Computed values

HSE06 predicts that YCuMg3S5 (P3m1) has a computed band gap of 1.07 eV.
r²SCAN predicts that Cu5TeS3 (Pnma) has a computed band gap of 0.00 eV.
HSE06 gives In2Se5 (P21/m) a computed band gap of 1.89 eV.
HSE06 gives MgInGaS4 (P4122) a computed band gap of 2.06 eV.
HSE06 predicts that ordered Mg0.5Hg0.5S (R-3m) has a computed band gap of 2.54 eV.
r²SCAN gives cubic KNbO3 a computed band gap of 1.95 eV.
r²SCAN gives Pt4Cu8Be36H (P1) (spin-restricted) a computed band gap of 0.00 eV.
HSE06 predicts that Hf7OsO16 (P1) has a computed band gap of 2.50 eV.
HSE06 gives Lu16Zr15O52(BO3)F (Pm) a computed band gap of 5.36 eV.
HSE06 gives Pr12AlGe8Si3 (Amm2) (remark: 4f levels left out) a computed band gap of 0.00 eV.
HSE06 predicts that BaSrCaMoO6 (F-43m) has a computed band gap of 3.44 eV.
r²SCAN gives Hf7Rh2B11 (P-3m1) a computed band gap of 0.00 eV.
r²SCAN+rVV10 gives CsLa3Eu2 (P-3m1) a computed band gap of 0.00 eV.
r²SCAN gives Li5Ru4O12 (P2/m) a computed band gap of 0.70 eV.
HSE06 predicts that GaGe2As (Pmn21) has a computed band gap of 0.92 eV.
r²SCAN gives GeTa2V7S18 (P-3m1) a computed band gap of 0.00 eV.
HSE06 predicts that Ag3InSb2S6 (R3) has a computed band gap of 2.05 eV.
HSE06 predicts that LaBiGeO6 (P312) has a computed band gap of 3.60 eV.
G0W0 with spin-orbit coupling gives Sr3SnSe2S2 (Cm) a computed band gap of 1.78 eV.
HSE06 gives Sr3Rh2O9 (R-3c) a computed band gap of 2.08 eV.
r²SCAN predicts that Mn2Co2NiGeSb (Pmn21) has a computed band gap of 0.00 eV.
HSE06 predicts that ZnCN2 (I-4m2) has a computed band gap of 4.31 eV. Experiment gives ZnCN2 (I-42d) a band gap of 4.32 eV (indirect gap).
r²SCAN gives cubic double perovskite Ba2ScTaO6 a computed band gap of 3.63 eV. Experimentally, it has a band gap of 4.66 eV (powder, diffuse reflectance).
HSE06 predicts that KZnP (P63/mmc) has a computed band gap of 1.67 eV.